Computed values

We ran HSE06 on CdScAlSe3Te in P1 and found that its calculated band gap is 2.42 eV.

We ran HSEsol on Hf<sub>2</sub>Cl<sub>4</sub>I<sub>3</sub>Br in No. 1 and found that its calculated band gap is 3.43 eV.

We ran DD-RSH-CAM on K<sub>2</sub>Na<sub>2</sub>MgZn<sub>3</sub>P<sub>4</sub> in No. 42 (uniaxially strained by +3% along [100], zero transverse strain) and found that its calculated band gap is 1.70 eV.

When stannite Cu<sub>2</sub>CdSiTe<sub>4</sub> in No. 121 (ε<sub>biax</sub> = +1.5% in the (001) plane) is calculated with B3LYP+SOC, the calculated band gap is 1.05 eV.

When Na<sub>3</sub>Li<sub>2</sub>InO<sub>4</sub> in No. 5 is calculated with GAM, the calculated band gap is 1.25 eV.

We ran HSE06 on GeB<sub>2</sub>ZrS<sub>3</sub>O<sub>3</sub> in No. 1 and found that its calculated band gap is 3.05 eV.

We ran HSE06 on InGaN<sub>2</sub> in No. 160 and found that its calculated band gap is 1.26 eV. Measurements on In0.5Ga0.5N (alloy, wurtzite, P63mc) find a band gap of 1.75 eV (film, 295 K, optical absorption).

We ran HSE06 on CuRh<sub>3</sub> in No. 139 and found that its calculated band gap is 0.00 eV.

When RbHgAlF<sub>6</sub> in No. 149 is calculated with LDA, the calculated band gap is 3.09 eV.

When Tl<sub>2</sub>O<sub>2</sub>ClI in No. 25 (ε<sub>biax</sub> = +3.6% in the (001) plane, all other strains zero) is calculated with HSE06+D3(BJ), the calculated band gap is 0.68 eV.

When TiNbSi in No. 107 is calculated with r2SCAN, the calculated band gap is 0.00 eV.

We ran LDA on YAlGa in P-6m2 (remark: doubtful: it relaxed to a cell whose proportions differ from the given one's by over 8%) and found that its calculated band gap is 0.00 eV.

We ran GW (G0W0 from r2SCAN) on KRbMg<sub>2</sub>Bi<sub>2</sub> in No. 99 and found that its calculated band gap is 1.22 eV.

We ran LDA on InAlSb<sub>2</sub> in No. 115 and found that its calculated band gap is 0.25 eV.

We ran HSE06 on Li<sub>2</sub>CdSnS<sub>4</sub> in No. 121 (ε<sub>biax</sub> = +1.5% in the (001) plane) and found that its calculated band gap is 2.89 eV. When unstrained Li2CdSnS4 (orthorhombic, Pmn21) is measured, the band gap is 3.26 eV.

We ran HSE03 on VCr<sub>7</sub> in No. 139 and found that its calculated band gap is 0.00 eV.